compound & space group & system & functional & remark & result & lab value \\
\hline
Ti4Pb2C3 & R-3m & - & r²SCAN & - & density 7.84 g/cm³; ΔE vs. competing phases 71 meV atom⁻¹; cohesive energy per atom 5.94 eV per atom; D(E$_{F}$) 0.44 per eV per atom & - \\
tetragonal NdRuSi & P4/nmm, tetragonal & - & r2SCAN+rVV10 & - & V/N 20 A^3/atom & volume 19.98 Å³/atom (diffraction) \\
tetragonal InBrF$_{2}$ & I4$_{1}$/amd, tetragonal & - & r2SCAN+rVV10 & - & enthalpy of formation -2.2 eV per atom & - \\
Pa3BrO8 & C2/m & - & r2SCAN+rVV10 & - & density 8.15 g/cm³; ΔE vs. competing phases 133 meV atom⁻¹; cohesive energy per atom 7.01 eV per atom & - \\
(01$\bar{1}$1) trigonal Au$_{2}$AlO$_{2}$ surface & P$\bar{3}$m1, trigonal & - & r²SCAN & - & E$_{surf}$ 1.0 J/m² & - \\
monoclinic Y$_{2}$Th$_{4}$SnSe$_{12}$ & C2/m, monoclinic & - & r²SCAN & - & V/N 33 A^3/atom & - \\
triclinic Ca$_{2}$Pd$_{5}$O$_{12}$ & P$\bar{1}$, triclinic & He$_{i}$ & r²SCAN & in a cell of 19 atoms & binding energy for single-He insertion -0.30 eV; relaxation volume Ω$_{rel}$ of an interstitial helium atom 3.6 Å3 & - \\
Nd2TbTaN4 & C2/c & (20-1) surface & r²SCAN & on (20−1), N next to Nd, H to N & E$_{FS}$(NH$_{3}$ dissociation, adjacent fragments, r²SCAN) -1.11 eV & - \\